With HSE, we obtain for KSbCl4 (Ama2) a calculated minimum vertical gap between the valence and conduction bands of 4.31 eV.

With HSE, we obtain for CdSb2O6 (P-31m) a calculated minimum vertical gap between the valence and conduction bands of 3.98 eV, a ρ$_{calc}$ of 6.47 g/cm³ and a decomposition energy (negative if stable) of -66 meV atom⁻¹.

With HSE, we obtain for scheelite-type calcium chromate a calculated minimum vertical gap between the valence and conduction bands of 3.65 eV.

With HSE, we obtain for NaTlS2 (R-3m) a calculated minimum vertical gap between the valence and conduction bands of 1.72 eV.

With r2SCAN+D4, we obtain for 3R-zirconium dichloride a calculated minimum vertical gap between the valence and conduction bands of 1.58 eV.

Calculations on HfInS$_3$Cl (Pmma) with HSE yield a calculated minimum vertical gap between the valence and conduction bands of 2.35 eV.

Calculations on GaNS$_2$Cl$_6$ (Imm2) with HSE yield a calculated minimum vertical gap between the valence and conduction bands of 2.77 eV.

Calculations on ThCO4 (I41/amd) with HSE yield a calculated minimum vertical gap between the valence and conduction bands of 5.84 eV.

With HSE, we obtain for ZrCs$_2$S$_2$Cl$_2$ (I4/mmm) a calculated minimum vertical gap between the valence and conduction bands of 1.79 eV.

With HSE, we obtain for cesium niobate (CsNbO$_3$) (P2$_1$/c) a calculated minimum vertical gap between the valence and conduction bands of 5.09 eV.

Measurements on PbBiO2Br (alloy, I4/mmm) find a band gap of 2.47 eV (optical absorption edge). Calculations on lead bismuth oxybromide (PbBiO$_2$Br) (Cmcm) with HSE yield a calculated minimum vertical gap between the valence and conduction bands of 3.22 eV, a ρ$_{calc}$ of 8.35 g/cm³ and a decomposition energy (negative if stable) of -55 meV atom⁻¹.

With HSE, we obtain for BiNaRb$_2$Cl$_6$ (Fm-3m) a calculated minimum vertical gap between the valence and conduction bands of 4.90 eV.